| crystal | space group | system | method | remark | result | observed |
|---|---|---|---|---|---|---|
| Ba-Rh-Ga compound BaRh3Ga2 | P6/mmm, hexagonal | - | DFT-r2SCAN | - | near-Fermi-level density of states (DOS, window half-width ≈ 0.2 eV) 0.400 states/eV per atom; isotropically averaged Drude plasma energy 5.241 eV; basal-plane Drude plasma energy ħω_p 3.569 eV; Drude ħω_p (c-axis component) 7.545 eV; direction-averaged ρλ 13.10 10⁻¹⁶ Ω m²; basal-plane ρλ 23.23 10⁻¹⁶ Ω m² | - |
| TlInMo2O8 (thallium indium molybdenum oxide) | P-3m1, trigonal | - | DFT-HSE06 | - | mean atomic volume 19.1 Å³ per atom | - |
| Sr2ScNbO6 | C2/m | +1.2% shear strain between [001] and [010] | DFT-PBEsol | without LO-TO splitting | highest Γ-point phonon frequency 806 cm-1 | - |
| Mn6GaSn2Si3 (manganese gallium tin silicide) | Cmmm, orthorhombic | pressure: 16 GPa | DFT-HSE06 | doubtful: the cell isn't fully relaxed | mean atomic volume 12.2 Å³ per atom | - |
| MoTiS2Te2 | P3m1, trigonal | - | rVV10 | - | near-Fermi-level density of states (DOS, window half-width ≈ 0.2 eV) 0.410 states/eV per atom | - |
| Cu2HgGeS2Te2 | Fmm2 | -1.6% biaxial strain in the (010) plane | PET-OMat-S (machine-learned potential) | - | mean atomic volume 24.3 Å³ per atom | - |
| HfSc2B6 | P6/mmm | - | HSE12 | - | mean atomic volume 9.9 Å³ per atom | - |
| rock-salt InSe | Fm-3m | +0.75% biaxial strain in the (001) plane | vdW-DF3-opt2 | doubtful: the k-mesh, or the interpolation on it, may be too coarse; without LO-TO splitting | highest Γ-point phonon frequency 103 cm-1 | unstrained InSe (gamma (layered), R3m): highest zone-centre phonon 227 cm⁻¹ (Raman) |